Benchmark for post-perovskite CaIrO3

### Highest zone-center phonon (calculated without LO-TO splitting)
| source | value | notes |
|---|---|---|
| DFT-r2SCAN | 650 cm⁻¹ | calculated |
| measured | 712 cm⁻¹ | powder, Raman spectroscopy |

### Volume
| source | value | notes |
|---|---|---|
| HSEsol | 10.96 Å³/atom | calculated |
| revPBE | 11.86 Å³/atom | calculated |
| rVV10 | 11.73 Å³/atom | calculated |
| vdW-DF3-opt2 | 11.28 Å³/atom | calculated |
| LAK | 11.62 Å³/atom | calculated |
| SevenNet-0 (machine-learned potential) | 11.67 Å³/atom | calculated |
| DFT-PBE | 11.62 Å³/atom | calculated |
| r2SCANh | 11.23 Å³/atom | calculated |
| DFT-PBEsol | 11.13 Å³/atom | calculated |
| DFT (LDA) | 10.78 Å³/atom | calculated |
| B3LYP | 11.63 Å³/atom | calculated |
| PBE0 | 11.26 Å³/atom | calculated |
| DFT-r2SCAN | 11.3 Å³/atom | calculated |
| DFT-HSE06 | 11.26 Å³/atom | calculated |
| measured | 11.31 Å³/atom | 293 K, diffraction |

### Debye temperature
| source | value | notes |
|---|---|---|
| DFT-r2SCAN | 469 K | calculated |
| measured | 433 K | polycrystal, calorimetric, Cp/T against T^2 below 14 K |

### Net moment
| source | value | notes |
|---|---|---|
| PBEsol+SOC | 0.011 μB/atom | calculated |
| r2SCAN+SOC | 0.165 μB/atom | calculated |
| DFT-PBEsol | 0.085 μB/atom | calculated |
| DFT (LDA) | 0 μB/atom | calculated |
| DFT-HSE06 | 0.2 μB/atom | calculated |
| LAK | 0.2 μB/atom | calculated |
| RPBE | 0.101 μB/atom | calculated |
| LDA (VWN) | 0 μB/atom | calculated |
| MS2 | 0.197 μB/atom | calculated |
| DFT-r2SCAN | 0.199 μB/atom | calculated |
| optB88-vdW | 0 μB/atom | calculated |
| rMS-RPBEl | 0.164 μB/atom | calculated |
| vdW-DF-cx | 0.097 μB/atom | calculated |
| DFT-PBE | 0.128 μB/atom | calculated |
| measured | 0.008 μB | saturation moment per atom, polycrystal, 5 K, SQUID magnetometry |

### Band gap
| source | value | notes |
|---|---|---|
| DFT-PBE | 0.00 eV | calculated |
| revPBE | 0.00 eV | calculated |
| RPBE | 0.00 eV | calculated |
| DFT (LDA) | 0.00 eV | calculated |
| PBE+D3 | 0.00 eV | calculated |
| MS2 | 0.00 eV | calculated |
| DFT-r2SCAN | 0.00 eV | calculated |
| HSEsol | 0.00 eV | calculated |
| DFT-PBEsol | 0.00 eV | calculated |
| r2SCAN0 | 2.48 eV | calculated |
| DFT-HSE06 | 0.72 eV | calculated |
| PBE0 | 2.10 eV | calculated |
| optB86b-vdW | 0.00 eV | calculated |
| r2SCAN+rVV10, corrected for spin-orbit coupling | 0.00 eV | calculated |
| measured | 0.34 eV | post-perovskite, resistivity |

### Bulk modulus
| source | value | notes |
|---|---|---|
| DFT (LDA) | 192 GPa | calculated |
| r2SCAN, Reuss's bound at 300 K | 169 GPa | calculated |
| PET-OMat, Reuss's bound at 300 K, on a structure that the potential relaxed and DFT didn't | 151 GPa | calculated |
| optB86b-vdW | 171 GPa | calculated |
| r2SCAN+rVV10 | 186 GPa | calculated |
| BLYP | 147 GPa | calculated |
| DFT-PBEsol | 175 GPa | calculated |
| DFT-PBE | 159 GPa | calculated |
| vdW-DF3-opt2 | 172 GPa | calculated |
| BEEF-vdW | 149 GPa | calculated |
| PBEsol, Reuss's bound at 300 K, on the crystal relaxed again in that | 165 GPa | calculated |
| DFT-r2SCAN | 180 GPa | calculated |
| PBE+D3 | 169 GPa | calculated |
| LAK | 169 GPa | calculated |
| measured | 181 GPa | single crystal, single-crystal compression to 8 GPa |
| measured | 180.2 GPa | powder, in situ x-ray diffraction under pressure |